First-principles data

With DFT (r2SCAN), we obtain for orthorhombic Ru6Nb5Li in Immm, #71 a net spin moment of 0.00 Bohr magnetons per atom.

With DFT (r2SCAN), we obtain for trigonal Sn7Au12Rb2 in P-3, #147 (remark: −0.66 eV on another face) a COOH adsorption energy (r2SCAN) of -0.96 eV.

With r2SCAN+rVV10, we obtain for monoclinic NiZnSi2O6 in C2/c, #15 a formation energy per atom of -2.41 eV atom⁻¹.

Calculations on triclinic UK4O5 in P-1, #2 with hybrid DFT (HSE06) yield a calculated min. direct gap of 4.08 eV.

Calculations on hexagonal NiMn3 in P6_3/mmc, #194 with DFT (r2SCAN) yield an average vacancy-set energy of 1.64 eV.

Calculations on the monoclinic GaInTe3 (010) surface in Cc, #9 with DFT (r2SCAN) yield an Ead (intact CH4, r2SCAN) of -0.13 eV.

With r2SCAN+rVV10, we obtain for the (110) surface of Rb3InSb2 in Ibam a surface formation energy of 0.30 J/m².

Calculations on monoclinic PtZn15O16 in Cm, #8 with DFT (r2SCAN) yield a volumetric mass density of 6.20 g/cm³, a ΔE vs. competing phases of 97 meV per atom and a cohesive energy of 3.76 eV atom⁻¹.

Calculations on monoclinic HfCd3Ag8Ge4Te12Se4 in Cm, #8 with r2SCAN+rVV10 yield a volumetric mass density of 6.00 g/cm³, a ΔE vs. competing phases of 112 meV per atom, a cohesive energy of 3.10 eV atom⁻¹ and a N(EF) of 0.21 per eV per atom.

Calculations on a neutral Ta vacancy in TaVI6 in R3 (Ta-rich) with DFT (r2SCAN) yield a formation energy of 2.18 eV.

Calculations on YInO3 in P63cm with r2SCAN+rVV10 yield a cell volume per atom of 13.9 Å³/atom. In the lab, YInO3 (P63cm) shows a volume of 13.86 Å³/atom (diffraction).

With hybrid DFT (HSE06), we obtain for orthorhombic CuLaBaSe3 in Pnma, #62 a calculated bandgap of 1.98 eV.

Calculations on the orthorhombic gallium(I) tetrachloroaluminate (001) surface in Pnna, #52 with r2SCAN+rVV10 (remark: about 0.7 eV less on a face of like energy) yield an electron affinity (semilocal DFT) of 2.77 eV and an ionisation potential from a semi-local functional of 7.41 eV.

Calculations on cubic HfMnF6 in Fm-3m, #225 with r2SCAN+U yield a cell volume per atom of 17.4 Å³/atom.

With HSEsol, we obtain for Pb15ZnTe16 in Im-3m a net spin moment of 0.00 Bohr magnetons per atom.

Calculations on the (150) surface of V3SiC in Cmcm with DFT (r2SCAN) yield a work function Φ of 4.27 eV.

With DFT (r2SCAN), we obtain for the cubic Pt7Er (111) surface in Fm-3m, #225 a surface formation energy of 1.55 J/m².

With r2SCAN+U, we obtain for BeCr2O4 in Pnma a cell volume per atom of 9.1 Å³/atom.

With hybrid DFT (HSE06), we obtain for monoclinic Ga2La4O9 in P2_1/c, #14 a net spin moment of 0.00 Bohr magnetons per atom.

Calculations on CsYSe2 in R-3m with DFT (r2SCAN) yield a formation energy per atom of -2.03 eV atom⁻¹.

Calculations on monoclinic Hf3Sr2O8 in C2/m, #12 with B3LYP yield a calculated bandgap of 6.17 eV.

Calculations on tetragonal CoCeSb2 in P4/nmm, #129 with r2SCAN+rVV10 yield a G of 48 GPa and an E of 115 GPa.

Calculations on S vacancy in Cu2ZnSiTe2S2 in C2 with r2SCAN, against HSE06's band edges yield an acceptor ionization energy of 1.09 eV and a distance of the deepest charge transition level from the closer band edge of 0.69 eV.

Calculations on La2InTe in Cmcm with DFT (r2SCAN) yield a net spin moment of 0.00 Bohr magnetons per atom.

With r2SCAN+rVV10, we obtain for the (20-23) surface of C14 YOs2 in P63/mmc a surface formation energy of 2.67 J/m².

Calculations on the tetragonal AlCd2AgS4 (101) surface in I-42m, #121 with r2SCAN+rVV10 yield an ionization energy of 6.06 eV.

With r2SCAN+rVV10, we obtain for orthorhombic NiNb2Se5 in Cmcm, #63 a cell volume per atom of 22.1 Å³/atom.

Calculations on tetragonal In2AsP in P-4m2, #115 with DFT (r2SCAN) yield a bulk modulus B of 63 GPa.

With r2SCAN+rVV10, we obtain for alpha-tungstia in P4/nmm, #129 a formation energy per atom of -2.31 eV atom⁻¹. In the lab, WO3 (P21/c) shows a formation enthalpy of -842.9 kJ/mol, or -2.184 eV/atom.

With DFT (r2SCAN), we obtain for the neutral point defect V_{Zn} in trigonal Zn4CdTe5 in P3m1, #156 a total magnetic moment difference (cell with one vacancy minus perfect cell) of 0.00 μB.

With DFT (r2SCAN), we obtain for the tetragonal PtW (100) surface in P4/mmm, #123 a surface formation energy of 2.69 J/m².

Calculations on triclinic Al16Cu15LiSe24S8 in P1, #1 with B3LYP yield a formation energy per atom of -0.99 eV atom⁻¹.